Calculations on KEuCo4P4 (space group Cmmm) with r2SCAN yield a shear modulus of 40 GPa and a modulus of elasticity in tension of 102 GPa.
Calculations on ThMo6Te8 (space group R-3) with HSE06 yield a calculated band gap E_g of 0.77 eV.
Calculations on Zr3Ti2Si3(0 1 0) (space group Pnma, orthorhombic) with r2SCAN yield a workfunction of 4.04 eV.
With PET-MAD corrected by r2SCAN, by classical dynamics, we obtain for Cu27Se16 (space group Pmm2, orthorhombic) (element: Cu, temperature: 600, vacancies: 0) (remark: from simulated cells that differ widely) a log D_tr (or upper bound) for Cu in the ideal lattice at T = 600 K of -4.99 log₁₀ of cm²/s and an E_a for Cu diffusion (perfect lattice, DFT-corrected MLIP-MD) of 0.20 eV.
With r2SCAN, we obtain for Zr5Ti4N10 (space group P-1) (anion: N) a hydrolysis energy (forming NH3) of -1.56 eV per H₂O.
Calculations on ScNiSi2 (space group Cmcm, orthorhombic) with r2SCAN yield a density of 4.73 g/cc, an energy relative to the most stable decomposition products of 98 meV atom⁻¹, an atomisation energy per atom of 5.17 eV/atom and a density of states at the Fermi level of 0.63 per eV per atom.
Calculations on PbTi3O7 (space group P21/m, monoclinic) with HSE06 yield a calculated smallest direct gap of 3.79 eV, a calculated band gap with SOC of 3.42 eV, a density of 5.77 g/cc and an energy relative to the most stable decomposition products of -3 meV atom⁻¹. When it is measured, the density is 5790 kg/m³ (monoclinic).
Calculations on K4CdAs2 (space group R-3m, rhombohedral) with DD-RSH-CAM with spin-orbit coupling yield a calculated band gap E_g of 1.87 eV.
With r2SCAN+rVV10, we obtain for rhombohedral potassium metaniobate (space group R3m, rhombohedral) a bulk modulus B of 136 GPa. Experimentally, KNbO3 (Amm2) has a bulk modulus of 142 GPa (high-pressure X-ray diffraction).
Calculations on CuSbTe(1 0 0) (space group Pnma, orthorhombic) with r2SCAN yield a specific surface energy of 0.34 J m⁻².
Calculations on GaSb2 (space group R3m, rhombohedral) with r2SCAN+rVV10 yield a net magnetization of 0.00 Bohr magnetons per atom.
With the study of doping limits (r2SCAN+rVV10, against HSE06's band edges), we obtain for Sn2O3 (ditin trioxide) (space group R-3, rhombohedral) a p-type pinning energy relative to the VBM of 0.38 eV.
Calculations on PrTaO4 (praseodymium orthotantalate) (space group P21/c, monoclinic) with r2SCAN yield a volume of 13.4 Å³ per atom.
Calculations on Mg4Zn5Ga4Sn2O18F2 (space group I-4, tetragonal) with r2SCAN yield a heat of formation of -2.20 eV/atom.
Calculations on RuOs2Te6 (space group Pbca, orthorhombic) with HSE06 yield a calculated band gap E_g of 0.48 eV.
With r2SCAN, we obtain for BaTm2O4 (space group P-6, hexagonal) a volume of 15.0 Å³ per atom.